According to DFT-LDA, Ag1 Au1 Ni1 Pd1 (#8) has a density of electronic states g(E) within roughly 0.2 eV on either side of the Fermi level of 1.005 states/eV per atom, a Fermi velocity averaged over the Fermi surface of 2.697 10⁵ m/s, a spin polarisation in the vicinity of the Fermi level of -51.78 % and a maximum atom-resolved spin moment of 0.363 μ_B. At the GGA-PBE level, Fe1 N2 V1 (#166) shows a density of electronic states g(E) within roughly 0.2 eV on either side of the Fermi level of 0.859 states/eV per atom and a Fermi velocity averaged over the Fermi surface of 2.510 10⁵ m/s. Measurements on TbAs (Fm-3m) find an ordered moment of 7.7 μB (powder, for Tb, neutron diffraction). According to r²SCAN, TbAs (Fm-3m) (remark: doubtful: the cell isn't fully relaxed) has a density of electronic states g(E) within roughly 0.2 eV on either side of the Fermi level of 0.060 states/eV per atom, a spin polarisation in the vicinity of the Fermi level of 62.54 % and a maximum atom-resolved spin moment of 5.829 μ_B. According to r²SCAN, Ca1 Nb1 O6 Sc2 (#155) has a density of electronic states g(E) within roughly 0.2 eV on either side of the Fermi level of 0.347 states/eV per atom. According to GGA-PBE, Pt3Ni3Ge2Si (Pm) (-3% biaxial strain in the (001) plane) has a density of electronic states g(E) within roughly 0.2 eV on either side of the Fermi level of 0.254 states/eV per atom. At the PBE+D3(BJ) level, manganese iodide (MnI2) (#123) (remark: not the ground state; doubtful) shows a density of electronic states g(E) within roughly 0.2 eV on either side of the Fermi level of 0.376 states/eV per atom, a Fermi velocity averaged over the Fermi surface of 2.363 10⁵ m/s and a spin polarisation in the vicinity of the Fermi level of -55.82 %. According to GGA-PBEsol, Cu1 Ni1 (#59) ((001) plane strained biaxially by +1.5%) has a density of electronic states g(E) within roughly 0.2 eV on either side of the Fermi level of 0.975 states/eV per atom, a Fermi velocity averaged over the Fermi surface of 2.332 10⁵ m/s, a spin polarisation in the vicinity of the Fermi level of -45.77 %, a maximum atom-resolved spin moment of 0.308 μ_B, a strain energy Es of 4.103 meV/atom and a mean in-plane stress σ∥ (positive = tensile) of 4.440 GPa. According to DFT-LDA, C4 Sc1 Ti3 (#65) ((010) plane strained biaxially by +1.5%) has a density of electronic states g(E) within roughly 0.2 eV on either side of the Fermi level of 0.278 states/eV per atom. At the GGA-PBE level, TiPdNi2Ge4 (Pm) shows a density of electronic states g(E) within roughly 0.2 eV on either side of the Fermi level of 0.677 states/eV per atom. At the WC level, Ba2 Nb1 O6 Ru1 (#123) shows a density of electronic states g(E) within roughly 0.2 eV on either side of the Fermi level of 0.331 states/eV per atom, a spin polarisation in the vicinity of the Fermi level of -15.26 % and a maximum atom-resolved spin moment of 0.687 μ_B. At the rev-vdW-DF2 level, Ge1 Nb3 Pt3 Si2 Sn1 (#6) (keeping the Nb3Co3SnGeSi2 lattice) shows a density of electronic states g(E) within roughly 0.2 eV on either side of the Fermi level of 0.432 states/eV per atom. At the GGA-PBEsol level, Au1 In5 Ni2 Pd2 (#6) ((001) plane strained biaxially by -1%) (remark: doubtful) shows a density of electronic states g(E) within roughly 0.2 eV on either side of the Fermi level of 0.408 states/eV per atom and a strain energy Es of 1.706 meV/atom. According to GGA-PBE, Ni4AuCuSn2 (Amm2) (+1% uniaxial strain along [100]) has a density of electronic states g(E) within roughly 0.2 eV on either side of the Fermi level of 0.581 states/eV per atom. At the r²SCAN level, Na1 Sb1 Te2 (#123) (remark: doubtful) shows a density of electronic states g(E) within roughly 0.2 eV on either side of the Fermi level of 0.214 states/eV per atom. According to GGA-PBEsol, Ru3Sb (Pm-3m) has a density of electronic states g(E) within roughly 0.2 eV on either side of the Fermi level of 1.684 states/eV per atom, a VRH shear modulus G of 74.41 GPa, a VRH-averaged elastic modulus E of 203.7 GPa, a C11 of 329.2 GPa, a C12 of 222.6 GPa and a C44 of 93.09 GPa. At the GGA-PBE level, zirconium silicate (ZrSiO4) (#123) (remark: doubtful) shows a density of electronic states g(E) within roughly 0.2 eV on either side of the Fermi level of 0.028 states/eV per atom. According to r²SCAN, Ba1 O2 P1 Ta1 (#123) has a density of electronic states g(E) within roughly 0.2 eV on either side of the Fermi level of 0.159 states/eV per atom. At the rVV10 level, Cd1 Se2 Sn1 Te1 (#160) shows a density of electronic states g(E) within roughly 0.2 eV on either side of the Fermi level of 0.465 states/eV per atom. At the r²SCAN level, VMoN2 (P-3m1) (+3% biaxial strain in the (0001) plane) shows a density of electronic states g(E) within roughly 0.2 eV on either side of the Fermi level of 0.508 states/eV per atom, a Fermi velocity averaged over the Fermi surface of 4.466 10⁵ m/s, a strain energy Es of 34.09 meV/atom and a mean in-plane stress σ∥ (positive = tensile) of 18.60 GPa. At the r²SCAN level, Mo3 N4 Zr1 (#164) (at 9 gigapascals) shows a density of electronic states g(E) within roughly 0.2 eV on either side of the Fermi level of 0.356 states/eV per atom. At the GGA-PBE level, Al1 Ge1 Y1 (#109) (remark: doubtful) shows a density of electronic states g(E) within roughly 0.2 eV on either side of the Fermi level of 0.138 states/eV per atom. At the RPBE level, Si4 Ta1 Ti3 (#47) shows a density of electronic states g(E) within roughly 0.2 eV on either side of the Fermi level of 0.601 states/eV per atom. At the RPBE level, C2 Hf1 N2 Ta3 (#156) (-1.6% uniaxial strain parallel to [0001]) shows a density of electronic states g(E) within roughly 0.2 eV on either side of the Fermi level of 0.389 states/eV per atom. According to GGA-PBEsol, LiLaCdAs2 (Pmmm) (at 5 GPa) has a density of electronic states g(E) within roughly 0.2 eV on either side of the Fermi level of 0.258 states/eV per atom. According to GGA-PBEsol, YbAu2In (Fm-3m) has a density of electronic states g(E) within roughly 0.2 eV on either side of the Fermi level of 0.381 states/eV per atom and a Fermi velocity averaged over the Fermi surface of 9.878 10⁵ m/s. According to LAK, molybdenum phosphide (MoP) (#187) ((0001) plane strained biaxially by +2%) has a density of electronic states g(E) within roughly 0.2 eV on either side of the Fermi level of 0.415 states/eV per atom and a Fermi velocity averaged over the Fermi surface of 5.802 10⁵ m/s. According to rev-vdW-DF2, K2BiNbO6 (Pmm2) has a density of electronic states g(E) within roughly 0.2 eV on either side of the Fermi level of 0.255 states/eV per atom. Experiment gives PtFe (P4/mmm) an ordered moment of 2.8 μB (for Fe, by neutron diffraction, on a bulk sample). At the r²SCAN+rVV10 level, L10 PtFe (P4/mmm) shows a density of electronic states g(E) within roughly 0.2 eV on either side of the Fermi level of 0.608 states/eV per atom, a Fermi velocity averaged over the Fermi surface of 5.512 10⁵ m/s, a spin polarisation in the vicinity of the Fermi level of -54.81 % and a maximum atom-resolved spin moment of 3.249 μ_B. At the GGA-PBE level, Li2 Pb1 Si1 (#194) (at 2 gigapascals) (remark: doubtful) shows a density of electronic states g(E) within roughly 0.2 eV on either side of the Fermi level of 0.358 states/eV per atom. At the optB88-vdW level, Mo1 N2 Ti1 (#187) (at 4 gigapascals) shows a density of electronic states g(E) within roughly 0.2 eV on either side of the Fermi level of 0.570 states/eV per atom and a Fermi velocity averaged over the Fermi surface of 2.456 10⁵ m/s. According to GGA-PBEsol, Mg1 Rh1 (#221) (keeping the RhAl lattice) has a density of electronic states g(E) within roughly 0.2 eV on either side of the Fermi level of 0.550 states/eV per atom. At the GGA-PBEsol level, epsilon-dititanium nitride (#136) (+3% uniaxial strain parallel to [100]) shows a density of electronic states g(E) within roughly 0.2 eV on either side of the Fermi level of 0.498 states/eV per atom.